Simulation summary

At the GGA-PBEsol level, Ge<sub>3</sub>C (space group P3m1, no. 156) ((10-10)-plane biaxial strain: -1.2%) shows a volume per atom of 16.7 Å^3/atom.
According to PBE+SOC, α-PbCsBr<sub>3</sub> has an electron effective mass of 0.12 m0.
At the GGA-PBEsol level, Fe (space group Im-3m, no. 229) (magnetic moments reversed on every other (001) plane) shows a density of states within about 0.4 eV of the Fermi energy of 2.596 states/eV per atom and a max. atomic spin moment m<sub>s</sub> of 0.693 μ_B. When Fe (Im-3m) is measured, the ordered moment is 2.2 μB (for Fe, polarized neutron diffraction).
According to PET-OMat-S+D3(BJ) (machine-learned potential), Sb<sub>2</sub>S<sub>3</sub> (space group R-3m, no. 166) ((0001)-plane biaxial strain: +2.4%) has a volume per atom of 24.3 Å^3/atom. When unstrained Sb2S3 (Pnma) is measured, the volume is 24.37 Å³/atom (diffraction).
At the PBE+D2 level, GeSi<sub>13</sub> (space group R3m, no. 160) (remark: doubtful: it includes the strain energy of another functional's geometry) shows an enthalpy of formation of 0.01 eV atom⁻¹.
At the SCAN level, KBiO<sub>2</sub> (potassium bismuth oxide) (space group R-3m, no. 166) shows a calculated VBM–CBM gap of 1.05 eV.
At the GGA-PBE level, MoZrN<sub>2</sub> (molybdenum zirconium nitride) (space group Pnnm, no. 58) (at the lattice parameters of MoRuN<sub>2</sub>) shows a density of states within about 0.2 eV of the Fermi energy of 0.383 states/eV per atom.
According to PBE+D3(BJ), AgRbBrI (space group R3m, no. 160) has an enthalpy of formation of -1.20 eV atom⁻¹.
According to LDA, GaTe (gallium telluride) (space group R3m, no. 160) has a calculated minimum direct energy gap of 0.474 eV. In experiments on GaTe (P63/mmc), the smallest direct gap is 1.45 eV (film, optical transmission).
According to r²SCAN, GeSiO<sub>4</sub> (space group Cmmm, no. 65) (+2.4% strain applied along the [100] axis) has an elastic strain energy of 7.420 meV/atom and a stress along the uniaxial loading direction (positive for tension) of 11.25 GPa.
According to rVV10, CrPtS<sub>4</sub> (chromium platinum sulfide) (space group P2/m, no. 10) ((100) plane strained biaxially by +3%, remaining dimensions unchanged) has a density of states within about 0.2 eV of the Fermi energy of 0.452 states/eV per atom, a spin polarization near E<sub>F</sub> of 37.78 %, a max. atomic spin moment m<sub>s</sub> of 2.453 μ_B, an elastic strain energy of 18.50 meV/atom and an average in-plane stress (tensile positive) of 5.068 GPa.
According to revPBE, Cr3RuAs4 (space group P2/m) has a magnetic moment per atom of 0.97 μ_B/atom.
According to GGA-PBE, HfZrNb2O8 (space group P422) has a volume per atom of 11.2 Å^3/atom.
At the r²SCAN level, cristobalite-like BPO<sub>4</sub> (-0.5% strain applied along the [110] axis) (remark: without LO-TO splitting) shows a highest phonon wavenumber at q = 0 (without LO–TO splitting) of 1127 cm⁻¹.
According to LDA, intermetallic Au<sub>4</sub>InBi (space group R3, no. 146) (+1.5% strain applied along the [0001] axis) has a calculated VBM–CBM gap of 0.00 eV.
At the rev-vdW-DF2 level, TiMo<sub>2</sub>ReTe<sub>8</sub> (titanium molybdenum rhenium telluride) (space group P-6m2, no. 187) shows an enthalpy of formation of -0.19 eV atom⁻¹.